| Formula | Symmetry | System | measured | Method | Result |
|---|---|---|---|---|---|
| zinc silicon nitride (ZnSiN<sub>2</sub>) | #187 | - | - | PBE+D3(BJ) | E<sub>f</sub> 0.35 eV/atom |
| AgHgAsS<sub>3</sub> | #9 | +1% (001) biaxial strain, out-of-plane dimension fixed | unstrained AgHgAsS3 (Cc): optical gap 1.9 eV (at an unstated temperature) | PBE+D3 | calculated smallest direct gap 1.269 eV |
| ordered Cd<sub>0.5</sub>Hg<sub>0.5</sub>S<sub>0.5</sub>Se<sub>0.5</sub> | #156 | (0001) in-plane biaxial strain of -1% | - | PBEsol | mean atomic volume 26.6 Å³/atom |
| ordered Na<sub>0.5</sub>Li<sub>0.5</sub>Te | #194 | (0001) in-plane biaxial strain of -1.5% | - | MACE-MPA-0 (machine-learned potential) | energy difference ΔE with respect to the unstrained lattice 2.339 meV per atom; mean in-plane stress (negative in compression) -0.889 GPa |
| honeycomb sodium iridate | - | ε_[010] = +1.2%, uniaxial | unstrained Na2IrO3 (C2/m): ordered moment 0.22 μB (for Ir, zigzag order, neutron diffraction) | PBEsol | near-Fermi-level density of states (DOS, window half-width ≈ 0.4 eV) 0.480 states/eV per atom; spin polarization around the Fermi energy -37.74 %; largest atomic spin magnetic moment 0.436 μB; energy difference ΔE with respect to the unstrained lattice 0.666 meV per atom; σ (uniaxial, tension positive) 1.646 GPa |
| ordered In<sub>0.75</sub>Ga<sub>0.25</sub>P<sub>0.5</sub>As<sub>0.5</sub> | #38 | at a pressure of 1 GPa | - | PBEsol | mean atomic volume 25.0 Å³/atom |
| octalithium plumbate (Li<sub>8</sub>PbO<sub>6</sub>) | #148 | (11-20) in-plane biaxial strain of -3% | unstrained Li8PbO6 (R-3): volume 9.24 Å³/atom (diffraction) | MACE-MPA-0 (machine-learned potential) | mean atomic volume 9.3 Å³/atom |
| ordered ZnS<sub>0.75</sub>Se<sub>0.25</sub> | #156 | - | - | Stillinger-Weber (force field) | incompressibility 84 GPa |
| MoZrN2 | P-6m2 | - | - | PET-OMAD-S (machine-learned potential) | E<sub>f</sub> -1.12 eV/atom |
| Ni<sub>4</sub>FeRu<sub>3</sub> | #166 | at a pressure of 7.5 GPa | - | PBE | near-Fermi-level density of states (DOS, window half-width ≈ 0.2 eV) 1.442 states/eV per atom; spin polarization around the Fermi energy -12.08 %; largest atomic spin magnetic moment 2.382 μB |
| Li<sub>4</sub>Cu<sub>2</sub>Mn<sub>2</sub>O<sub>7</sub> | #12 | - | - | PBE+U | a 10.06 Å; length of lattice vector b 5.861 Å; unit-cell edge length c 5.105 Å; conventional unit-cell parameter β 109.3 degrees |
| AgNiRhF<sub>6</sub> | #102 | - | - | PBE+U | mean atomic volume 13.6 Å³/atom |
| Pb<sub>2</sub>HfSnO<sub>6</sub> | #225 | - | - | PBEsol | electron band mass 0.28 m₀ |
| HfSn<sub>3</sub>Se<sub>8</sub> | - | two-dimensional structure, +2% in-plane biaxial strain | - | LDA | electron affinity (EA) 6.14 eV |
| LuOs<sub>2</sub>Si<sub>2</sub> | #139 | (100) in-plane biaxial strain of +1.5% | - | PET-OMat-S (machine-learned potential) | energy difference ΔE with respect to the unstrained lattice 6.750 meV per atom; mean in-plane stress (negative in compression) 4.310 GPa |
| lithium bromide (LiBr) | #194 | (10-10) in-plane biaxial strain of -1% | unstrained LiBr (Fm-3m): band gap 7.6 eV | PBE0 | calculated smallest direct gap 6.808 eV |
| SiSnO4 | Cmmm | - | - | PBE | mean atomic volume 10.3 Å³/atom |
| PbHgSe<sub>2</sub> | #187 | - | - | PBE+D3(BJ) | mean atomic volume 33.7 Å³/atom |
| RuNbO<sub>4</sub> | #65 | - | - | r2SCAN+rVV10 | net spin moment 0.21 Bohr magnetons per atom |
| MoCr<sub>2</sub>Si<sub>6</sub> | #21 | (001) in-plane biaxial strain of +1% | - | PET-OMat-S (machine-learned potential) | energy difference ΔE with respect to the unstrained lattice 2.774 meV per atom; mean in-plane stress (negative in compression) 3.460 GPa |
| ordered AlP<sub>0.5</sub>As<sub>0.5</sub> | #160 | - | - | PBE+D3 | incompressibility 77 GPa |
| Zr<sub>3</sub>Mg | #223 | - | - | PBEsol | ρ<sub>calc</sub> 5.644 g/cm^3; mean nearest-neighbour distance 2.881 Å; a 5.597 Å; avg. NN distance at the Mg site (12 neighbors) 3.129 Å |
| YBaCuRuO<sub>5</sub> | #99 | (001) in-plane biaxial strain of +0.8% | - | PBEsol | near-Fermi-level density of states (DOS, window half-width ≈ 0.2 eV) 0.430 states/eV per atom; spin polarization around the Fermi energy 0.27 %; energy difference ΔE with respect to the unstrained lattice 2.019 meV per atom; mean in-plane stress (negative in compression) 3.346 GPa |
| KNaVF6 | F-43m | - | - | PBEsol | mean atomic volume 15.4 Å³/atom |